Computed values

compound	symmetry	case	functional	remark	result	measured
TeMoO6	-	free-standing 2D crystal	LDA	doubtful	electron affinity χ 9.7 eV	-
orthorhombic Bi2WO6	Aea2	-	SevenNet-0 (machine-learned potential)	-	atomic volume 15 Å³/atom	Bi2WO6 (Pca21): volume = 13.55 Å³/atom (diffraction)